First-principles data

DFT-PBE predicts that SnBiPd2 in P-6m2, hexagonal has an E_form of -0.38 eV/atom.

DFT-r2SCAN predicts that Al2InAs2P in P3m1, trigonal has an a of 4.069 Å, a length of lattice vector c of 9.959 Å, a theoretical density of 4.065 g/cm^3, a ⟨dNN⟩ of 2.439 Å and an average bond length from P to its 4 closest atoms of 2.481 Å.

r²SCAN+rVV10 predicts that SnGeSe4 in I-4, tetragonal has a computed band gap of 1.73 eV.

PBE+D3(BJ) gives an atomically thin sheet of NbS2 (bilayer, one layer rotated by 180°, S at the hollow site) a workfunction of 6.11 eV.

SevenNet-l3i5 (machine-learned potential) predicts that Zn2Co2O2TeSe in P3m1, trigonal (superlattice period 2 + 2) has a volume per atom of 17.6 Å³/atom.

DFT (LDA) gives Pb2TlKI6 in Amm2, orthorhombic (superlattice period 1 + 1) (remark: doubtful: it includes the strain energy of another functional's geometry) an E_form of -1.06 eV/atom.

DFT-PBE predicts that FeRuCo3Ni3 in Pmm2 (2 + 2 superlattice) has a computed band gap of 0.00 eV.

DFT-HSE06 predicts that a sheet of WS2 has a CBM depth below vacuum of 3.63 eV.

DFT-HSE06 predicts that a sheet of MgI2 (two layers, parallel, I over Mg) has a CBM depth below vacuum of 2.61 eV.

r²SCAN+rVV10 predicts that an atomically thin sheet of CrPCl (bilayer, 180° twist, P on top of Cr) (remark: doubtful) has a CBM depth below vacuum of 6.64 eV.

DFT-PBEsol predicts that Ga3Sb2As in P-4m2, tetragonal has a volume per atom of 26.5 Å³/atom.

PBE+D3(BJ) gives SnTaS4 in P2/m, monoclinic a theoretical density of 5.555 g/cm^3, a ⟨dNN⟩ of 2.487 Å, an a of 5.637 Å, a lattice constant b of 3.510 Å, a length of lattice vector c of 6.465 Å and an angle between the a and c axes of the conventional cell of 90.98 degrees.

DFT-r2SCAN predicts that TaNaO3 in Amm2, orthorhombic (remark: doubtful) has a directionally averaged hole effective mass (harmonic mean) of 1.589 m0.

DFT-PBE predicts that Nb6InMg in Pm-3, cubic (superlattice period 1 + 1) (remark: doubtful: it includes the strain energy of another functional's geometry) has an E_form of 0.15 eV/atom.

DFT-PBEsol gives SnCsClIBr in Pmmm, orthorhombic (superlattice period 2 + 2) a volume per atom of 38.4 Å³/atom.

r²SCAN+D3(BJ) predicts that an atomically thin sheet of InS (remark: doubtful: it includes the strain energy of another functional's geometry) has an E_form of -0.71 eV/atom.

RPBE predicts that Ni has a net spin moment of 0.64 μB per atom. Experiment gives Ni (Fm-3m) a saturation moment per atom of 0.62 μB (experimental value quoted from the CRC Handbook).

LDA (VWN) predicts that a sheet of BiSbSeTe2 has a computed direct gap Eg,dir of 1.028 eV.

PET-OMat-S (machine-learned potential) gives NbHfSi2C4 in P3m1, trigonal (superlattice period 2 + 2) an E_form of 0.05 eV/atom.

DFT-r2SCAN predicts that HfZrS2TeSe in Pm (1 + 1 superlattice) has a density of electronic states g(E) within roughly 0.4 eV on either side of the Fermi level of 0.097 states/eV per atom.

DFT-PBEsol gives CdZnSeTe in P-4m2, tetragonal (superlattice period 2 + 2) a directionally averaged hole effective mass (harmonic mean) of 0.152 m0.

EAM (force field) gives PdNiCo6 in Pmn21, orthorhombic (superlattice period 2 + 2) a GH of 59.34 GPa, an E_VRH of 160.3 GPa, an isotropic Poisson ratio (VRH) of 0.351, a longitudinal sound speed in the polycrystalline material of 5.290 km/s, a shear sound speed (polycrystalline) of 2.535 km/s and an elastic-constant Debye temperature TD of 374.2 K.

DFT-PBEsol gives NiPdGe2 in Pmc21, orthorhombic an a of 3.457 Å, a lattice constant b of 6.009 Å, a length of lattice vector c of 5.565 Å, a theoretical density of 8.916 g/cm^3, a ⟨dNN⟩ of 2.392 Å and an average bond length from Ni to its 6 closest atoms of 2.419 Å.

DFT-r2SCAN gives anti-Ruddlesden–Popper Ca4As2O in I4/mmm a volume per atom of 22.8 Å³/atom.

DFT (LDA) predicts that MoWSe4 in P-6m2, hexagonal has an E_form of -0.67 eV/atom.

DFT-PBE predicts that hcp Ag (remark: doubtful) has a product of resistivity and electron mean free path, averaged over directions of 8.643 10⁻¹⁶ Ω m² and a ρ0λ within the basal plane of 8.444 10⁻¹⁶ Ω m².

DFT-PBE gives Al2In2AsPSb2 in Pmm2, orthorhombic (superlattice period 1 + 1) an average bond length from P to its 4 closest atoms of 2.550 Å.

DFT-r2SCAN predicts that Ni2PtPdCo in Pm, monoclinic (superlattice period 1 + 1) (remark: doubtful: it includes the strain energy of another functional's geometry) has an E_form of 0.01 eV/atom.

DFT-r2SCAN predicts that NbTaNa2O6 in R3, rhombohedral has an E_form of -2.86 eV/atom.

PET-OMat-S+D3(BJ) (machine-learned potential) predicts that HgZnSeTe in Pmm2 has a volume per atom of 28.7 Å³/atom.

DFT-r2SCAN predicts that Sn4S3Se4Te in P3m1 has a density of electronic states g(E) within roughly 0.4 eV on either side of the Fermi level of 0.110 states/eV per atom.

DFT-PBEsol gives AlGaP2 in P3m1, trigonal a theoretical density of 3.245 g/cm^3, a ⟨dNN⟩ of 2.360 Å, an a of 3.848 Å, a length of lattice vector c of 6.333 Å and an average bond length from P to its 4 closest atoms of 2.362 Å.